First-principles data

ReCoB4 in Pmma, No. 51 / DFT (PBEsol) / ΔHf: -0.3 eV/atom
Ti2ReAl in Fm-3m, No. 225, (210)-oriented surface / DFT (PBEsol) / vacuum work function: 4.0 eV
Ta3VP4 in P63/mmc, (10-11) surface / r2SCAN meta-GGA / E_surf: 2.4 J m⁻²
cubic tantalum carbide / r2SCAN meta-GGA / mean atomic volume: 11 Å^3/atom; vs lab value: volume 11.04 Å³/atom (diffraction)
KBaZrNbO6 in F-43m, No. 216 / HSE06 hybrid DFT / calculated bandgap energy: 3.7 eV
tantalum triselenide in P21/m, No. 11 / r2SCAN+rVV10 / mean atomic volume: 22 Å^3/atom
foordite tin niobate / r2SCAN meta-GGA / area-weighted mean surface energy from the Wulff construction: 0.62 J m⁻² / relative area of the most exposed facet family in the Wulff construction: 38 % / flatness of the equilibrium crystal shape: 1.48 / elongation of the equilibrium crystal habit: 1.16 / sphericity of the Wulff shape: 0.88 / formation energy ΔEf for a 5 nm crystallite: -2.518 eV/atom
ScZrCo2Si2 in P21/m / r2SCAN meta-GGA / magnetic moment per atom: 0.0 μB/atom
SiB4CP4 in Cm, (10-4) surface / r2SCAN+rVV10 (remark: may be polar) / E_surf: 3.0 J m⁻²
RaRhAl4 in Cmcm, (001) surface, another cut / r2SCAN meta-GGA (remark: perhaps lowered by a distortion) / E_surf: 0.4 J m⁻²
Lu2ReRu3 in P63/mmc / r2SCAN meta-GGA / mean atomic volume: 17 Å^3/atom
MoRe2As7 in I4/mmm, No. 139, (211)-oriented surface / r2SCAN meta-GGA (remark: on (211), next to Re) / final-state energy for H2 dissociation onto adjacent sites (r2SCAN): -0.94 eV
Zr3Fe in I-42m, No. 121 / DFT (PBEsol) / ΔHf: -0.1 eV/atom
LiZnBeAlS4 in I-4, No. 82 / DD-r2SCANH with spin-orbit coupling / calculated bandgap energy: 5.0 eV
CuCd2GaTe4 in I-42m / HSE06 hybrid DFT / calculated bandgap energy: 1.3 eV
BaAu2SnSe4 in C2221, (011) surface / r2SCAN meta-GGA / E_surf: 0.2 J m⁻²
WSeS in Pnma / HSE06 hybrid DFT / calculated minimum vertical gap between the valence and conduction bands: 2.05 eV / calculated band gap including spin-orbit coupling: 1.68 eV; vs lab value: WSeS (P3m1): optical gap 1.9 eV (film, 1 layer, 0 K, photoluminescence); WSeS (alloy, P63/mmc): optical gap 1.77 eV (1 layer, micro-photoluminescence peak)
ZnIn2S4 in P4122 / r2SCAN+rVV10 / bulk modulus K: 82 GPa
Ti3C2Sb in P63/mmc / r2SCAN meta-GGA / elastic shear modulus: 97 GPa / elastic modulus: 245 GPa
BaY2Hf3Te3 in I4/mmm, No. 139 / r2SCAN meta-GGA / elastic shear modulus: 28 GPa / elastic modulus: 72 GPa
Cu16ZnGa6ZrB8S32 in I-4 / r2SCANh / ΔHf: -0.6 eV/atom
WRu2Ir in Cmcm, No. 63 / r2SCAN meta-GGA / elastic shear modulus: 208 GPa / elastic modulus: 521 GPa
Li3Mg2TaO6 in C2/m, No. 12 / r2SCAN meta-GGA / ΔHf: -2.8 eV/atom
Al8SnO14 in C2/m, No. 12 / r2SCAN meta-GGA / magnetic moment per atom: 0.0 μB/atom
CdZn2Sn3N6 in Pc, No. 7 / r2SCAN+rVV10 / elastic shear modulus: 62 GPa / elastic modulus: 162 GPa
In7GaAl8As16 in P-4, No. 81 / r2SCAN meta-GGA / mean atomic volume: 25 Å^3/atom
BaW4N6 in Pmm2, No. 25 / r2SCAN+rVV10 / mean atomic volume: 12 Å^3/atom
Li3Ta8Co8Ga3Sn5 in R3m, (02-21) surface, no spin / r2SCAN meta-GGA (remark: may be polar) / E_surf: 2.4 J m⁻²
Ti9N11 in P4/mmm, No. 123 / r2SCAN meta-GGA / elastic shear modulus: 133 GPa / elastic modulus: 338 GPa
Y2ZnF8 in I-4, No. 82 / DD-r2SCANH with spin-orbit coupling / excess of the smallest direct bandgap over the fundamental bandgap at the DD-r2SCANH level: 0.00 eV
magnesium selenide in P63/mmc, No. 194 / HSEsol / mean atomic volume: 24 Å^3/atom
Ge5Te2S8 in P-4, No. 81 / r2SCAN meta-GGA / optical dielectric constant calculated with r2SCAN: 3.84